Calculated properties

Crystal  Space group  System  Method  Remark  Result  expt.
monoclinic C<sub>5</sub>H<sub>8</sub>Cl<sub>8</sub>V<sub>2</sub>O<sub>5</sub>  P2<sub>1</sub>/c  -  rVV10  without LO-TO splitting  highest optical phonon frequency at Γ 3125 1/cm  -
monoclinic Ta<sub>3</sub>Ir<sub>2</sub>PdGaAlIn  Pm  uniaxial strain ∥ [001]: -1.5%  r2SCAN  -  volume per atom 16.1 Å³/atom  -
cubic trinickel tetraselenide  Fd-3m  +1.5% biaxial strain parallel to (001)  r2SCAN  -  volume per atom 17.7 Å³/atom  unstrained Ni3Se4 (C2/m): volume = 16.79 Å³/atom (diffraction)
MnCo2Tl3  P4/mmm  -  PBEsol  -  volume per atom 16.5 Å³/atom  -